cubic Th<sub>3</sub>Co<sub>3</sub>Sn<sub>4</sub> (space group I-43d, no. 220) was studied in r2SCAN, where its shear modulus equals 32 GPa and its Young's modulus equals 83 GPa. orthorhombic CaBe<sub>3</sub>O<sub>4</sub> (space group Pmn2<sub>1</sub>, no. 31) was studied in r2SCAN, where its volume equals 10 Å³/atom. The (101) surface of tetragonal ordered In<sub>0.5</sub>Ga<sub>0.5</sub>N (space group P-4m2, no. 115) was studied in r2SCAN (remark: may be polar), where its surface energy equals 1.9 J/m2. Within r2SCAN+rVV10, wurtzite-derived zinc antimony nitride (space group Cmc2<sub>1</sub>, no. 36) is found to have a volume of 13 Å³/atom. VO (space group R-3) was studied in r2SCAN, where its density equals 5.53 g/cm³ and its cohesive energy equals 6.00 eV/atom. In experiments on VO (Fm-3m), the density is 5.76 g/cm³ (288 to 298 K) and the cohesive energy is 1195 kJ/mol (heats of formation). Within r2SCAN+D4, orthorhombic Ra<sub>5</sub>Hg<sub>3</sub>Sb (space group Cmmm, no. 65) is found to have a formation energy of -0.6 eV/atom. orthorhombic SrSmSbS<sub>4</sub> (space group Pnma, no. 62) was studied in r2SCAN+rVV10, where its formation energy equals -1.7 eV/atom. The (113) surface of NbCo5 (space group P4/mmm) was studied in r2SCAN, where its work function equals 4.9 eV. Li2CdSiSe4 (space group Pmn21) was studied in HSE06+D3, where its computed band gap equals 3.2 eV. orthorhombic zirconium cobalt (space group Cmcm, no. 63) was studied in r2SCAN+rVV10, where its shear modulus equals 42 GPa and its Young's modulus equals 115 GPa. Experimentally, ZrCo (Pm-3m) has a shear modulus of 49.2 GPa (polycrystal, 296 K, ultrasonic) and a Young's modulus of 132 GPa (polycrystal, 296 K, ultrasonic). rhombohedral CuBe<sub>3</sub>AlO<sub>5</sub> (space group R3m, no. 160) was studied in PBEsol, where its density equals 4.10 g/cm³ and its energy above competing phases equals 5 meV/atom. tetragonal LiCuI<sub>2</sub> (space group I-42d, no. 122) was studied in HSE06+D3, where its volume equals 28 Å³/atom. Within r2SCAN+rVV10, tetragonal NaYAg<sub>2</sub> (space group P4/nmm, no. 129) is found to have a bulk modulus of 26 GPa. Within HSE06, monoclinic La<sub>2</sub>GaIrO<sub>6</sub> (space group P2<sub>1</sub>/c, no. 14) is found to have a computed least direct gap of 3.15 eV and a computed band gap with spin-orbit coupling of 2.99 eV. The (110) surface of monoclinic InAlI<sub>3</sub> (space group P2<sub>1</sub>/c, no. 14) was studied in r2SCAN, where its surface energy equals 0.1 J/m2. trigonal Cd<sub>2</sub>Pd(BF<sub>4</sub>)<sub>2</sub>F<sub>6</sub> (space group P-3, no. 147) was studied in HSE06, where its computed band gap equals 4.4 eV. Within r2SCAN, the (10-10) surface of trigonal BaMgO<sub>2</sub> (space group P3<sub>1</sub>21, no. 152) is found to have a surface energy of 1.1 J/m2. Within HSE06, monoclinic indium disilicate (space group C2/m, no. 12) is found to have a complexity factor of the electrons in HSE06 of 1, an electron mass in HSE06, in the lightest direction of 0.37 mₑ, an electron mass in HSE06, in the heaviest direction of 0.43 mₑ, an assured complexity factor of the electrons in HSE06 of 1, an assured density-of-states mass of the electrons in HSE06 of 0.38 mₑ and a least vertical distance from the electrons' band to the next, near its edge, in HSE06, up to 5 eV of 3.52 eV. The (10-10) surface of hexagonal sodium arsenide (space group P6<sub>3</sub>/mmc, no. 194) was studied in r2SCAN+rVV10, where its ionization energy equals 2.8 eV. monoclinic CsIn<sub>2</sub>GaTh<sub>3</sub>Te<sub>3</sub> (space group Cm, no. 8) was studied in r2SCAN+rVV10, where its shear modulus equals 20 GPa and its Young's modulus equals 51 GPa. The (0001) surface of trigonal Ag<sub>2</sub>Cu<sub>2</sub>Te<sub>3</sub>I<sub>2</sub> (space group P-3m1, no. 164) was studied in r2SCAN+rVV10, where its surface energy equals 0.1 J/m2. Within r2SCAN, triclinic Rb<sub>8</sub>Zn<sub>8</sub>Mo<sub>12</sub>O<sub>47</sub>(O<sub>2</sub>) (space group P1, no. 1) is found to have a volume of 16 Å³/atom. trigonal PdPt<sub>5</sub> (space group P-3m1, no. 164) was studied in r2SCAN, where its density equals 19.66 g/cm³, its energy above competing phases equals 17 meV/atom, its cohesive energy equals 5.42 eV/atom and its states at Fermi level equals 1.65 per eV per atom. monoclinic TlGaO<sub>2</sub> (space group P2<sub>1</sub>/m, no. 11) was studied in r2SCAN, where its computed least direct gap equals 2.31 eV. tetragonal Bi<sub>2</sub>MgO<sub>4</sub> (space group P4/ncc, no. 130) (no spin) was studied in HSE06, where its computed band gap equals 3.7 eV. Within r2SCAN, hexagonal Co<sub>5</sub>Ni<sub>2</sub>Sn<sub>6</sub>Sb (space group P6/mmm, no. 191) (no spin) is found to have a volume of 17 Å³/atom. Within r2SCAN, the (001) surface of monoclinic Ru<sub>9</sub>Pt<sub>8</sub>Cu<sub>6</sub>Au<sub>4</sub> (space group Cm, no. 8) (slab: large) is found to have an adsorption energy of H by r2SCAN of -0.08 eV, an adsorption energy of OOH by r2SCAN of 4.29 eV and an adsorption energy of H less that of OOH by r2SCAN of -4.37 eV. Within r2SCAN+rVV10, the (0001) surface of trigonal thallium(I) tungstate (space group P-3m1, no. 164) (another cut) (remark: may be polar) is found to have a surface energy of 0.5 J/m2. tetragonal PaPdGa<sub>5</sub> (space group P4/mmm, no. 123) was studied in r2SCAN, where its shear modulus equals 67 GPa and its Young's modulus equals 166 GPa. Within r2SCAN, rhombohedral Zr<sub>3</sub>In<sub>2</sub>C<sub>2</sub> (space group R-3m, no. 166) is found to have a formation energy of -0.7 eV/atom. Within PBEsol, cubic Zr<sub>3</sub>Ta<sub>2</sub>AlC (space group Fd-3m, no. 227) is found to have a bulk modulus of 147 GPa. Within r2SCAN+rVV10, rhombohedral LaYSe<sub>2</sub>F<sub>2</sub> (space group R-3m, no. 166) is found to have a formation energy of -3.2 eV/atom.